DFT results

Crystal & Symmetry & System & Theory & Remark & Result & experiment \\
\hline
B19 NbPt & - & applied [001]–[100] shear of +1.5% & PBEsol & - & DOS within ~0.2 eV of E$_F$ 0.835 states/eV per atom; average Fermi velocity 4.105 10⁵ m/s; strain energy 1.328 meV atom⁻¹; tangential stress 1.773 GPa & - \\
HfPd & P4/nmm & - & RPA@r2SCAN & - & ΔE$_f$ -0.64 eV/atom & HfPd (Cmcm): formation enthalpy = -134.8 kJ/mol (high-temperature mixing calorimetry at 1400 K) \\
GaCoF$_6$ & R$\bar{3}$ & uniaxial [0001] strain of -1.5% & PBEsol & - & net magnetic moment μ 0.50 μB/atom & - \\
PtCd$_{15}$ & P$\bar{6}$m2 & - & PET-OMAD-S (machine-learned potential) & without LO-TO splitting & top zone-centre optical mode 151 1/cm & - \\
Pt$_2$Ga & P6$_3$/mmc & - & LDA & - & computed E$_g$ 0.00 eV & - \\
Rh & Fm-3m & -1% uniaxial strain along [110] & HSE06 & - & DOS within ~0.2 eV of E$_F$ 0.890 states/eV per atom; average Fermi velocity 7.994 10⁵ m/s & - \\
LaSO & Cmce & - & TASK & - & median optical transition energy 8.461 eV & - \\
In4GaN5 & R-3m & - & PBEsol & doubtful: the gap is so narrow that the bands may be inverted & average electron effective mass 0.08 m_0 & - \\
NbNi2Si3 & R3m & - & PBEsol & - & DOS within ~0.2 eV of E$_F$ 0.454 states/eV per atom & - \\
MnAl & Pm-3m & -1.5% uniaxial strain along [111] & HSE06 & - & computed E$_g$ 0.00 eV & - \\
CBrN & Pmmn & - & rVV10 & - & volume per atom 21.4 Å^3/atom & - \\
Mg$_3$Hg$_4$Se$_2$Te$_5$ & R3m & - & PET-MAD-S 1.6 (machine-learned potential) & - & ΔE$_f$ -0.65 eV/atom & - \\
C$_{14}$H$_{12}$N$_2$O$_4$ & P$\bar{1}$ & biaxially strained by +1.6% in the (001) plane, cell otherwise fixed & r2SCAN+D3(BJ) & - & computed E$_g$ 3.14 eV & - \\
CH$_2$Br$_2$ & C2/c & - & LDA & doubtful & harmonic mean of the directional hole effective masses 3.298 m_0 & - \\
Lu$_6$O$_3$N$_2$ & C2/m & under biaxial strain of +0.75% in the (100) plane & r²SCAN & - & computed E$_g$ 0.00 eV & - \\
V2Pt3Zn & P4/mmm & +1.6% biaxial strain in the (110) plane, other dimensions held & r²SCAN & - & average distance from each atom to its closest neighbor 2.700 angstrom; minimum distance from Zn to its nearest neighbors 2.752 angstrom; d$_{max}$ from Zn to its first coordination shell 2.777 angstrom & - \\
hafnium pentatelluride (HfTe$_5$) & Cmcm & uniaxial [001] strain of -1.5% & r2SCAN+D3(BJ) & - & volume per atom 33.1 Å^3/atom & unstrained HfTe5 (Cmcm): volume = 32.95 Å³/atom (diffraction) \\
NiPd$_2$Fe & P4/mmm & under biaxial strain of +1% in the (001) plane & EAM (force field) & - & strain energy 0.862 meV atom⁻¹; mean in-plane normal stress in the tension-positive convention 0.962 GPa & - \\
K$_2$PdHg$_2$Cl$_8$ & C2/m & - & r²SCAN & doubtful: it includes the strain energy of another functional's geometry & ΔE$_f$ -1.25 eV/atom & - \\
Ta3Ru & P4/mmm & +0.75% biaxial strain in the (001) plane & optPBE-vdW & - & volume per atom 17.3 Å^3/atom & - \\
SiH$_3$BrClF & Pnma & - & rVV10 & without LO-TO splitting & top zone-centre optical mode 2245 1/cm & - \\
ordered Cs$_{0.5}$Rb$_{0.5}$O$_4$Br$_{0.5}$Cl$_{0.5}$ & R3m & - & r²SCAN & - & volume per atom 18.8 Å^3/atom & - \\
Y2C3N6 & R-3c & +1.2% biaxial strain in the (0001) plane & r²SCAN & - & strain energy 1.039 meV atom⁻¹; mean in-plane normal stress in the tension-positive convention 1.115 GPa & - \\
ordered Hf$_{0.25}$Ti$_{0.75}$Si$_{0.5}$Ge$_{0.5}$ & Pm & uniaxial [001] strain of +1% & PBEsol & - & DOS within ~0.2 eV of E$_F$ 0.308 states/eV per atom; strain energy 0.747 meV atom⁻¹; axial stress under uniaxial loading (tensile positive) 1.528 GPa & - \\